MnO (R-3m), neutral Mn vacancy, under -3.6% of biaxial strain in the (0001) plane, 28-atom cell / PBE0 / calculated widest gap in the density of states around EF: 2.262 eV / calculated E_gap (HOMO-LUMO): 0.000 eV / total spin moment per cell: 3 μB / maximum site-projected spin moment: 4.501 μB; vs experimental value: undoped MnO (Fm-3m): band gap = 3.6 eV (298 K)
LaRhCoAs2 (P4/nmm, tetragonal) / PBEsol / formation energy per atom: -0.9 eV/atom
MgCu3Zn2, (10-10) slab, ~11 Å thick / PBEsol / electronic DOS in a window of about ±0.2 eV centered on the Fermi energy: 0.368 states/eV per atom
Sc4InGa3N8 (P3m1) / HSE06 / calculated widest gap in the density of states around EF: 2.482 eV / calculated E_gap (HOMO-LUMO): 2.482 eV
TlAlPo2 (I4/mcm) / PBEsol / isotropic shear modulus μ (Hill approximation): 15.41 GPa / VRH-averaged elastic modulus E: 39.07 GPa / single-crystal elastic constant C11: 38.44 GPa / single-crystal elastic constant C12: 19.62 GPa / single-crystal elastic constant C13: 19.39 GPa / single-crystal elastic constant C33: 64.78 GPa
rhombohedral LaGaO3 / PBEsol (remark: doubtful) / directionally averaged hole effective mass (harmonic mean): 1.280 mₑ
CoCu7(010) surface (P2_1/m, monoclinic), 5.0 Å thick film / HSE06 (remark: doubtful) / work function Φ: 4.2 eV
Ga3AlSe2S2 (P3m1, trigonal), neutral Ga-on-Se antisite (site 1 of 2), 32-atom supercell, elemental reference states / r2SCAN+D3(BJ) / formation energy: 3.4 eV
InTaO4 (Cmmm), (100) surface, 6.8 Å film / r2SCAN / surface energy: 1.8 J/m²
Sr2MnGe2OS6 (P-421m), In substituting for Ge, 1 in 8 / DD-r2SCANH (remark: not the ground state; doubtful: the k-mesh, or the interpolation on it, may be too coarse) / calculated widest gap in the density of states around EF: 2.706 eV; vs experimental value: undoped Sr2MnGe2OS6 (P-421m): band gap = 3.2 eV (powder, diffuse reflectance)
Ni3V2O8 (Cmce), Zr substituting for V, 1 in 4 / HSE12 / calculated widest gap in the density of states around EF: 2.662 eV / calculated E_gap (HOMO-LUMO): 0.402 eV / total spin moment per cell: 11 μB / maximum site-projected spin moment: 1.746 μB; vs experimental value: undoped Ni3V2O8 (Kagome staircase, Cmce): band gap = 2.29 eV (single crystal, 300 K, optical absorption)
Mo5Se8Te2, neutral Se vacancy (site 7 of 8) in a sheet, 30-atom cell / r2SCAN / thickness between the outermost atoms: 3.889 Å / average outward displacement of the defect's nearest neighbors: -0.007 Å / largest displacement of a host atom: 0.148 Å
CaCuBi (P31m), neutral Ca vacancy, 27-atom cell / HSE06 / calculated E_gap (HOMO-LUMO): 0.000 eV
θ-Al2O3 (C2/m), P substituting for O (site 1 of 3), 1 in 36 / r2SCAN (remark: doubtful: the cell isn't fully relaxed) / total spin moment per cell: 1 μB / maximum site-projected spin moment: 0.377 μB
Ti2TaZn (P4/mmm), (110) surface, 9.1 Å film / r2SCAN (remark: doubtful: the cells may differ in a second way, such as a distortion that only some of them made, so their differences needn't come from the stated change) / electronic DOS in a window of about ±0.2 eV centered on the Fermi energy: 1.308 states/eV per atom
Hf2RhAu3 (P4mm, tetragonal) / PBEsol / formation energy per atom: -0.7 eV/atom
Mo4Rh5Zn(101) surface (P4/mmm, tetragonal), 10.8 Å thick film / r2SCAN / average nearest-neighbor distance ⟨dNN⟩: 2.607 Å / film thickness (nucleus to nucleus): 10.26 Å / minimum nearest-neighbour distance: 2.484 Å
Ti2PBi(11-20) surface (P6_3/mmc, hexagonal), 7.3 Å thick film / vdW-DF2 / electronic DOS in a window of about ±0.2 eV centered on the Fermi energy: 0.749 states/eV per atom
Rh2AgSe4 (I4_1/amd, tetragonal), Te at the Se position, 1 of 16 replaced / r2SCAN+SOC (remark: doubtful: it includes the strain energy of another functional's geometry) / substitutional energy: 0.2 eV
La2Pd7PtAl6 (Pm, monoclinic) / WC (remark: doubtful: it includes the strain energy of another functional's geometry) / LaPt4Al3–LaPd4Al3 mixing energy (R-3m endmembers as reference): 8.701 meV per atom
Pb3SnSSe3 (Cm, monoclinic) / PET-OMat-S (machine-learned potential) / lowest ω_opt(Γ) (< 0 if imaginary): 30.89 cm-1
Mg4IrNiIn2 (P-6m2, hexagonal), Ag at the Mg position (next to 3 In, 3 Ir, 4 Mg and 1 Ni), 1 of 16 replaced / HSEsol / electronic DOS in a window of about ±0.4 eV centered on the Fermi energy: 0.373 states/eV per atom
Cd2HgZnS4 (Pm, monoclinic) / PET-OMat-S (machine-learned potential) / isotropic shear modulus μ (Hill approximation): 19.43 GPa / VRH-averaged elastic modulus E: 52.13 GPa / Poisson's ratio νH in the Hill approximation: 0.342
MgGe2I6 (C2/m, monoclinic), 2D sheet, 2 ML / MS0 / CBM depth below vacuum: 3.3 eV